DFT results

Compound & Symmetry & System & Functional & Remark & Result & experiment \\
\hline
ZrBaTe3 & P6_3/mmc & - & PBE & - & mean density of states in a window of roughly ±0.2 eV centred on EF 0.389 states/eV per atom & - \\
HfOS & P2_13 & - & PBE0@PBE & - & calculated energy gap 4.8 eV & - \\
MoSeTe & - & sheet, +4.8% biaxial strain in its plane & PBEsol & doubtful & ionisation energy 5.4 eV & - \\
NiCuAl2 & P4/mmm & -4.5% biaxial strain in the (110) plane, other dimensions held & PBE & - & calculated energy gap 0.0 eV & - \\
BiInCuAu & P3m1 & - & PBEsol & - & c-axis resistivity–mean free path product 14.09 10⁻¹⁶ Ω m² & - \\
Mg2CaSb2 & P-3m1 & under uniaxial strain of +0.5% in the [11-20] direction & GW (G₀W₀@LDA) & - & calculated smallest valence-to-conduction band gap at the same k-point 1.906 eV & - \\
Al2GaAsSb2 & Pm & under +0.75% shear between [010] and [100] & HSE06@PBE & - & calculated energy gap 1.0 eV & - \\
Ti2SrBaO6 & P4mm & - & PBE & - & formation energy -3.1 eV per atom & - \\
InTe & Pm-3m & - & r²SCAN & - & mean density of states in a window of roughly ±0.2 eV centred on EF 0.583 states/eV per atom; average vF 7.347 10⁵ m/s & - \\
CuBiSeO & P4/nmm & under uniaxial strain of -0.8% in the [100] direction & PBE & - & mean atomic volume 18 Å³ per atom & - \\
anti-CdCl2-type Cs2O & - & (0001) plane strained biaxially by +1% & PBEsol & - & low-frequency dielectric constant 12 & - \\
Ni6MnV & Pmm2 & under +3% shear between [010] and [100] & PBEsol & - & magnetic moment 0.4 μB/atom & - \\
InAl2BP4 & P3m1 & +1.5% uniaxial strain along [0001] & PET-OMAD-S (machine-learned potential) & - & strain energy 2.461 meV atom⁻¹; longitudinal stress in uniaxial tension (+) or compression (−) 2.706 GPa & - \\
wurtzite HgTe & P63mc & on the lattice of CdTe & Stillinger-Weber (force field) & - & K0 41 GPa & unstrained HgTe (F-43m): bulk modulus 42.3 GPa \\
Sr2SeSO2 & Cc & +3% (001) biaxial strain, out-of-plane dimension fixed & PBEsol & - & average nearest-neighbour interatomic distance 2.035 angstrom; shortest bond length from S to its first coordination sphere 1.712 angstrom; longest S–neighbour distance in the first coordination sphere 1.715 angstrom & - \\
alpha-AgSbS2 & C2/c & under uniaxial strain of +1.5% in the [001] direction & MACE-MPA-0 (machine-learned potential) & - & mean atomic volume 25 Å³ per atom & unstrained AgSbS2 (C2/c): volume 23.17 Å³/atom (diffraction) \\